C8H22Al2F2N2O8P2 (space group P-1) by r2SCAN + spin-orbit coupling → r2SCAN+SOC band gap 6.52 eV
Ra2PBr (space group R-3m) by r2SCAN + spin-orbit coupling → r2SCAN+SOC band gap 1.37 eV
Rb2KZnCl5 (space group I4/mcm) by r2SCAN + spin-orbit coupling → r2SCAN+SOC band gap 5.00 eV
AlAgSi3O8 (space group P-1) by r2SCAN + spin-orbit coupling → r2SCAN+SOC band gap 3.42 eV
calcium monocarboaluminate (Ca4Al2(CO3)(OH)12·5H2O) by r2SCAN + spin-orbit coupling → r2SCAN+SOC band gap 5.26 eV
BiCdSrH (space group P4/nmm) by r2SCAN + spin-orbit coupling → r2SCAN+SOC band gap 0.19 eV
Ag5(PO4)Te (space group P4/nmm) by r2SCAN + spin-orbit coupling → r2SCAN+SOC band gap 0.72 eV
KFr2H3 (space group Immm) by r2SCAN + spin-orbit coupling → r2SCAN+SOC band gap 2.53 eV
InNF (space group C2/m) by r2SCAN + spin-orbit coupling → r2SCAN+SOC band gap 1.89 eV
C14H8Cl2N4O2 (space group C2/m) by r2SCAN + spin-orbit coupling → r2SCAN+SOC band gap 3.74 eV
Al2AgCsCl8 (space group P-3) by r2SCAN + spin-orbit coupling → r2SCAN+SOC band gap 4.38 eV
ScCuS2 (space group P2/m) by r2SCAN + spin-orbit coupling → r2SCAN+SOC band gap 0.90 eV; vs experiment: ScCuS2 (P3m1): band gap = 2.05 eV (powder, diffuse reflection spectroscopy)
RaCuSF (space group P4/nmm) by r2SCAN + spin-orbit coupling → r2SCAN+SOC band gap 1.81 eV
hexagonal perovskite MgBa3Sb2O9 by r2SCAN + spin-orbit coupling → r2SCAN+SOC band gap 3.81 eV
CaTeF6 (space group Fm-3m) by r2SCAN + spin-orbit coupling → r2SCAN+SOC band gap 4.52 eV
UBeCsN3 (space group P2_1/m) by r2SCAN + spin-orbit coupling → r2SCAN+SOC band gap 1.33 eV
Be2KRbCl6 (space group C2/c) by r2SCAN + spin-orbit coupling → r2SCAN+SOC band gap 6.12 eV
C6H9NO3 (space group Pca2_1) by r2SCAN + spin-orbit coupling → r2SCAN+SOC band gap 5.06 eV
Sc3O2F5 (space group Pnma) by r2SCAN + spin-orbit coupling → r2SCAN+SOC band gap 5.39 eV
C13H18N2O5 (space group P2_1) by r2SCAN + spin-orbit coupling → r2SCAN+SOC band gap 3.59 eV
LaKI4 (space group P2/m) by r2SCAN + spin-orbit coupling → r2SCAN+SOC band gap 2.71 eV
CsNaS2H2 (space group I4/m) by r2SCAN + spin-orbit coupling → r2SCAN+SOC band gap 3.85 eV
TiHTeI (space group R3m) by r2SCAN + spin-orbit coupling → r2SCAN+SOC band gap 0.90 eV
RbMgPO4 (space group Pnma) by r2SCAN + spin-orbit coupling → r2SCAN+SOC band gap 4.94 eV
TaCs5S4Br2 (space group Amm2) by r2SCAN + spin-orbit coupling → r2SCAN+SOC band gap 3.35 eV
Rb3PO4 (space group Pnma) by r2SCAN + spin-orbit coupling → r2SCAN+SOC band gap 4.42 eV
Co3Nb2MgSb3 (space group Cc) by r2SCAN + spin-orbit coupling → r2SCAN+SOC band gap 1.10 eV
C12H10Br2N2Zn (space group P-1) by r2SCAN + spin-orbit coupling → r2SCAN+SOC band gap 2.58 eV
SiP2O7 (space group P2_1/c) by r2SCAN + spin-orbit coupling → r2SCAN+SOC band gap 6.30 eV
V2Ca3O8 (space group R-3m) by r2SCAN + spin-orbit coupling → r2SCAN+SOC band gap 3.87 eV; vs experiment: V2Ca3O8 (R3c): optical gap = 3.5 eV (fundamental absorption boundary, optical absorption)
MgBa2B6O12 (space group R-3) by r2SCAN + spin-orbit coupling → r2SCAN+SOC band gap 6.10 eV; vs experiment: optical gap = 6.97 eV (single crystal, UV transmission cut-off)
WSn3Pb4O13 (space group R3m) by r2SCAN + spin-orbit coupling → r2SCAN+SOC band gap 1.55 eV